Computed values

When BiSb (R-3m) is measured, the density is 8.392 g/cm³ (284.15 K, specific gravity of Bi-Sb alloy). DFT (PBEsol) gives BiSb [R3m, rhombohedral] a lattice parameter a of 4.431 Å, a length of lattice vector c of 11.31 Å, a crystallographic density D_x of 8.569 g/cm³, a mean NN distance of 3.002 Å and a min. internuclear distance of 3.002 Å.
DFT (PBE) predicts that Al incorporated on the Si sublattice (AlSi) in ordered Sn0.375Si0.125Ge0.5 [P3m1, trigonal] (1 in 4) has a lattice parameter a of 4.290 Å, a length of lattice vector c of 14.11 Å, an average distance from the dopant site to its 4 nearest neighbors of 2.599 Å and a volume change per atom of 0.602 %.
DFT (r2SCAN) gives Ag incorporated on the Zn sublattice (AgZn) in LiZn3 [P6_3/mmc, hexagonal] (8.33% Ag) a lattice parameter a of 5.455 Å, a length of lattice vector c of 4.355 Å, an average distance from the dopant site to its 12 nearest neighbors of 2.722 Å and a volume change per atom of 1.810 %.
DFT (PBE) gives Ta2W2Mo [I4mm, tetragonal] (under +3% of biaxial strain in the (001) plane) a lattice parameter a of 3.319 Å and a length of lattice vector c of 15.79 Å.
rev-vdW-DF2 predicts that Hf3S2Se2Te2 [C2/m, monoclinic] has a lattice parameter a of 14.44 Å, a b lattice parameter of 3.772 Å, a length of lattice vector c of 9.416 Å, a crystallographic density D_x of 6.956 g/cm³, a mean NN distance of 2.649 Å and a β angle of the conventional unit cell of 109.5 °.
PBE+D3(BJ) predicts that Sb substituting for Se (site 4 of 5) in W3MoS3Se5 [P3m1] (1 in 15) has a lattice parameter a of 3.241 Å, a length of lattice vector c of 25.05 Å, an average distance from the dopant site to its 3 nearest neighbors of 2.753 Å and a volume change per atom of 0.565 %.
DFT (PBE) gives FeCo2Se4 [C2/m] a lattice parameter a of 12.24 Å, a b lattice parameter of 3.542 Å, a length of lattice vector c of 6.209 Å, a crystallographic density D_x of 6.981 g/cm³, a mean NN distance of 2.388 Å and a β angle of the conventional unit cell of 120.1 °.
DFT (PBEsol) gives Ga incorporated on the Ti sublattice (GaTi) in Ti3Si3N8 [P-6, hexagonal] (1 in 6) a lattice parameter a of 8.058 Å, a length of lattice vector c of 3.014 Å, an average distance from the dopant site to its 4 nearest neighbors of 1.904 Å and a volume change per atom of -0.127 %.
r²SCAN+D3(BJ) gives Sb substituting for S (site 2 of 3) in WMo3S3Se5 [P3m1] (1 in 9) a lattice parameter a of 3.264 Å, a length of lattice vector c of 25.60 Å, an average distance from the dopant site to its 3 nearest neighbors of 2.727 Å and a volume change per atom of 1.110 %.
DFT (PBEsol) gives Ti2Mo2CN [I-4m2, tetragonal] a lattice parameter a of 4.200 Å and a length of lattice vector c of 8.419 Å.
DFT (PBEsol) predicts that ordered Ba0.5Sr0.5HfO3 [P4/mmm, tetragonal] has a lattice parameter a of 5.858 Å, a length of lattice vector c of 4.140 Å, a crystallographic density D_x of 7.923 g/cm³, a mean NN distance of 2.241 Å and an average distance between Hf and its 6 nearest neighbours of 2.071 Å.
PBE+D3(BJ) gives Sc incorporated on the Ti sublattice (ScTi) in TiMoS2Se2 [P-6m2, hexagonal] (1 in 4) a lattice parameter a of 3.331 Å, a length of lattice vector c of 11.92 Å, an average distance from the dopant site to its 6 nearest neighbors of 2.514 Å and a volume change per atom of 1.285 %.
Experiment gives AgNO3 (R3c) a = 5.16, c = 16.58 Å (diffraction structure determination). DFT (PBEsol) predicts that AgNO3 [R3c, rhombohedral] has a lattice parameter a of 5.091 Å and a length of lattice vector c of 16.98 Å.
DFT (PBEsol) predicts that Al3PAs2 [Cc, monoclinic] has a lattice parameter a of 6.869 Å, a b lattice parameter of 11.90 Å, a length of lattice vector c of 6.868 Å, a crystallographic density D_x of 3.284 g/cm³, a mean NN distance of 2.402 Å and a β angle of the conventional unit cell of 109.4 °.
DFT-LDA gives Hf2Ti7 [Amm2, orthorhombic] a lattice parameter a of 2.846 Å, a b lattice parameter of 13.58 Å, a length of lattice vector c of 7.881 Å, a crystallographic density D_x of 7.548 g/cm³, a mean NN distance of 2.644 Å and a min. internuclear distance of 2.519 Å.
DFT (PBEsol) predicts that a (111) film of CeAl3 (about 10 Å thick) has a lattice parameter a of 6.078 Å, a mean NN distance of 2.886 Å and a vertical height h between the lowest and highest atoms of 7.582 Å.